With r2SCAN, we obtain for the (110) surface of La2Si2O7 in C2/m (17.0 Å film) an E_vac − E_VBM of 5.63 eV.
Calculations on VW2CN2 in P-6m2 with r2SCAN yield an enthalpy of formation of -0.67 eV atom⁻¹.
Calculations on W substituting for U in UO3 in P212121 (1 in 8) with N12-SX yield a calculated largest Eg near the Fermi energy of 4.084 eV and a calculated E_gap (HOMO-LUMO) of 4.084 eV. Measurements on undoped UO3 (phase not stated) find a band gap of 2.3 eV.
With DD-PBE0, we obtain for Pb substituting for Ge (site 3 of 4) in Ge5Si3 in Amm2 (1 in 20) a calculated largest Eg near the Fermi energy of 0.374 eV and a calculated E_gap (HOMO-LUMO) of 0.374 eV.
With LDA, we obtain for ordered In0.5Ga0.5Te(101) in I4/mcm (7.8-Å-thick slab) (remark: doubtful: it includes the strain energy of another functional's geometry) a surface formation energy of 0.53 J/m².
With vdW-DF-cx, we obtain for Ti6Al3C2N in P6322 (remark: doubtful: it includes the strain energy of another functional's geometry) a mixing energy relative to Ti2AlN and Ti2AlC in the P63/mmc structure of -12.53 meV per atom.
Calculations on Ag2Cu5(100) in I4/mmm (5.5-Å-thick slab) with r2SCAN yield a mean density of states in a window of roughly ±0.2 eV centred on EF of 0.314 states/eV per atom.
With r2SCAN, we obtain for I_Te in mercury telluride in F-43m (1 out of 16) an a of 6.620 Å, an average distance from the impurity site to the 4 nearest atoms of 3.197 Å and a relative change in volume per atom of 2.160 %.
With MACE-MPA-0 (machine-learned potential), we obtain for neutral O_i in Y6As5Bi in C2/m (pure-element reservoirs, 36-atom supercell) a formation energy of -2.27 eV.
With LAK, we obtain for Re_V in zinc orthovanadate in Cmce (1 out of 4) a total spin moment per cell of 1.999 Bohr magnetons and a largest atomic spin magnetic moment of 1.551 Bohr magnetons.
With r2SCAN, we obtain for a (110)-cut slab of TiVO4 (~14 Å slab cut parallel to the {112} planes of the tetragonal parent structure) a largest atomic spin magnetic moment of 1.244 Bohr magnetons.
With PBEsol, we obtain for Pt_Pd in Cs2PdH2 in Pnnm (1 out of 6) a calculated largest Eg near the Fermi energy of 1.822 eV and a calculated E_gap (HOMO-LUMO) of 1.822 eV.
Calculations on neutral Va_As (site 6 of 7) in ordered Ga0.375Al0.625As0.875Sb0.125 in Cm (pure-element reservoirs, 32-atom supercell) with HSE06 (remark: doubtful: it includes the strain energy of another functional's geometry) yield a formation energy of 4.24 eV.
Calculations on B_Ga (site 2 of 3) in In2Ga5Sb7 in I-4m2 (1 out of 10) with PBEsol yield an energy of substitution of 1.80 eV.
Calculations on a (001)-cut slab of silver ferrite (~10 Å thick, indexed on the ordered crystal's axes) with HSE06 (remark: doubtful: the run may have ended in a false, metastable or unconverged electronic or spin state) yield a CBM depth below vacuum of 3.47 eV.
Calculations on FrBrCl3 in P1 with r2SCAN yield an a of 5.594 Å, a lattice parameter b of 7.407 Å and a lattice constant c of 9.533 Å.
Calculations on neutral Ca_Zn in Ca2Ni2Zn in Immm (pure-element reservoirs, 40-atom supercell) with r2SCAN yield a formation energy of 1.59 eV.
With PBEsol, we obtain for FeCo5Zn2(100) in I4/mmm (3.9-Å-thick slab) a net magnetization of 1.37 Bohr magnetons per atom.
With r2SCAN, we obtain for a neutral Li interstitial in Y6CoI10 in P-1 (34-atom cell) a total spin moment per cell of 1 Bohr magnetons and a largest atomic spin magnetic moment of 0.478 Bohr magnetons.
With PET-OMat-S+D3(BJ) (machine-learned potential), we obtain for SrAg2SnS4 in I222 an atomic volume of 23.2 Å3/atom.
With r2SCAN, we obtain for MgMnAu2 in P4/mmm (remark: without LO-TO splitting) a top zone-centre optical mode of 251 cm-1.
With PBEsol, we obtain for Sb substituting for S (site 3 of 5) in Zn7S5Te2 in P1 (1 in 10) an energy of substitution of 2.70 eV.
With r2SCAN, we obtain for As_Te (site 3 of 6) in Cd4Hg3SeTe6 in P1 (1 out of 12) a calculated largest Eg near the Fermi energy of 0.282 eV and a calculated E_gap (HOMO-LUMO) of 0.000 eV.
With LDA, we obtain for the (110) surface of LiMgN in F-43m (7.0 Å film) a calculated band gap of 1.37 eV. In the lab, bulk LiMgN (alloy, Fm-3m) shows a band gap of 3.2 eV (photoacoustic spectroscopy).
Calculations on PbSbO2I in Cmcm with HSE06 yield an a of 5.787 Å, a lattice parameter b of 13.83 Å, a lattice constant c of 5.542 Å, a mass density of 7.306 g/cc, a mean distance to the closest neighbouring atom of 2.456 Å and a shortest nearest-neighbor distance of 2.109 Å.
With PBEsol, we obtain for UBiTe(100) in P4/nmm (10.9-Å-thick slab) a surface formation energy of 0.80 J/m².
With EAM (force field), we obtain for ZrTi4Fe5 in P4/mmm a softest optical mode frequency at q = 0 (negative if unstable) of 77.06 cm-1.
With r2SCAN, we obtain for BaRhPd2Ga4 in R-3m a mean density of states in a window of roughly ±0.4 eV centred on EF of 0.407 states/eV per atom.
With r2SCAN, we obtain for neutral Pt_Fe in FeCo3Pt4 in I4/mmm (calculated in a cell of 32 atoms) a mean density of states in a window of roughly ±0.4 eV centred on EF of 0.716 states/eV per atom, a spin polarization near the Fermi level of -55.04 %, a total spin moment per cell of 41.09 Bohr magnetons and a largest atomic spin magnetic moment of 3.383 Bohr magnetons.
Calculations on Sb substituting for Bi in BiCrO3 in Pnma (1 in 8) with DD-r2SCANH (remark: not the ground state) yield a total spin moment per cell of 24 Bohr magnetons and a largest atomic spin magnetic moment of 2.584 Bohr magnetons.
With HISS, we obtain for SrO2 in C2/c a calculated band gap of 6.18 eV.
Calculations on the (010) surface of Mg3SSe2 in Immm (10.7 Å film) with r2SCAN+D4 yield a surface formation energy of 0.52 J/m².